Computed values

HSE06 hybrid DFT gives the ordered Zr<sub>0.4</sub>Ti<sub>0.6</sub>N(010) surface (No. 71) (4.4 Å slab) (remark: doubtful: it includes the strain energy of another functional's geometry) a surface energy of 1.46 J/m2. HSE12s predicts that the Zr<sub>4</sub>CSb<sub>2</sub>As(11-20) surface (No. 164) (9.0 Å slab) has a work function of 4.08 eV. DFT (PBEsol) gives CuUCsS<sub>3</sub> (No. 63) a lattice constant a of 3.905 Å, a lattice constant b of 15.19 Å and a lattice constant c of 10.12 Å. Measurements on it find a = 4 Å (single crystal, 153 K, single-crystal X-ray diffraction, on the paper's own axes). DFT-LDA gives Co at the Cu position in tetragonal Be2 Cu1 Ga1 Se4 (I4̄2m) (1 in every 4 substituted) a net spin moment of the cell of 2.002 μB and a largest spin moment on one atom of 1.673 μB. r2SCAN meta-GGA gives V6Mo (C2/m) a shortest distance between two atoms of 2.540 Å. DFT (PBEsol) predicts that the Au<sub>2</sub>YMg<sub>2</sub>(100) surface (No. 139) (4.0 Å slab) has a density of states within about 0.2 eV of the Fermi level of 0.842 states/eV per atom. r2SCAN meta-GGA predicts that the (001) surface of Au3CuIn (P21/c) (16.6 Å film) has a work function of 4.57 eV. SG4 gives Mg<sub>Ag</sub> (next to 12 Ag) in Cu<sub>2</sub>Ag<sub>3</sub> (No. 166) (1 out of 21) a density of states within about 0.4 eV of the Fermi level of 0.295 states/eV per atom.